Calculated properties

Task: estimate the optB88-vdW result for MgReSbBi (space group I4/mmm, tetragonal).
Answer: volume 24.1 Å³ per atom

Q: What does PBEsol give for a sheet of SnGeSe4 (+1.2% biaxial strain in its plane)?
A: The energy relative to the unstrained cell is 2.899 meV/atom and the mean in-plane stress, positive in tension is 1.031 N/m.

Q: What does PBE give for MgZnSSe (space group P3m1, trigonal) (+2.4% biaxial strain in the (0001) plane, other dimensions held)?
A: The hole mass (harmonic mean over directions) is 0.360 m_e, the energy relative to the unstrained cell is 10.64 meV/atom and the mean in-plane stress, positive in tension is 2.739 GPa.

Q: What does SevenNet-0 (machine-learned potential) give for HfTaN2 (space group P-6m2, hexagonal) (at 8 GPa) (remark: without LO-TO splitting)?
A: The highest zone-center phonon frequency is 670 cm⁻¹.

Q: What does rev-vdW-DF2 give for Al2Ge4O11 (space group P-1, triclinic) (-1% uniaxial strain along [010])?
A: The volume is 13.8 Å³ per atom.

Task: estimate the PBE result for GaAl2AsSb2 (space group P3m1, trigonal) (+2% biaxial strain in the (11-20) plane).
Answer: volume 28.7 Å³ per atom

Task: estimate the r²SCAN result for ε-tantalum nitride (space group P-62m, hexagonal) (-1.5% biaxial strain in the (10-10) plane).
Answer: density of states within about 0.2 eV of the Fermi level 0.084 states/eV per atom, energy relative to the unstrained cell 11.24 meV/atom and mean in-plane stress, positive in tension -10.50 GPa

Task: estimate the PET-OMat-S (machine-learned potential) result for purple plague (Al2Au) (space group Fm-3m, cubic).
Answer: formation energy -0.44 eV per atom
When it is measured, the formation enthalpy is -30.2 kcal/mol, or -0.437 eV/atom (298 K).

Task: estimate the HSE06 result for Ga2AlN3 (space group P3m1, trigonal) (P3m1 order with 33% unlike pairs).
Answer: computed band gap 3.78 eV
In experiments on Ga2AlN3 (alloy, P63mc), the band gap is 4.09 eV (film, photoluminescence peak).

Q: What does PBE give for Cd2SnSe2Te (space group Imm2, orthorhombic) (remark: doubtful: it includes the strain energy of another functional's geometry)?
A: The formation energy is -0.38 eV per atom.

Task: estimate the vdW-DF-C09 result for ScInAlN3 (space group Cm).
Answer: computed smallest direct gap 2.156 eV

Q: What does AM05 give for Sb4AlP2As3 (space group I-4m2, tetragonal)?
A: The density of states within about 0.2 eV of the Fermi level is 0.392 states/eV per atom.